DFT results

compound; space group; functional; compression modulus [GPa]; measured
orthorhombic Hf2Mn3Ge4; Fmmm; MACE-MPA-0 (machine-learned potential); 127; -
monoclinic Hf3ZrPd4Ge4; Cm; PET-OMAD-S (machine-learned potential); 142; -
La2Pd2Cu; Immm; DFT (PBEsol); 89; -
orthorhombic Pd6Al5; Immm; DFT (PBEsol); 152; -
cubic CaGeO3 perovskite; -; rigid-ion Morse (force field); 215; CaGeO3 (orthorhombic GdFeO3-type perovskite, Pnma): bulk modulus 198 GPa (ceramic, ultrasonic measurement)
triclinic Hg2Zn5Cd3S2Te8; P1; Stillinger-Weber (force field); 57; -
triclinic Al3Ga5N4P4; P1; PET-MAD-S 1.6 (machine-learned potential); 120; -
K3H2F; P-3m1; HISS; 20; -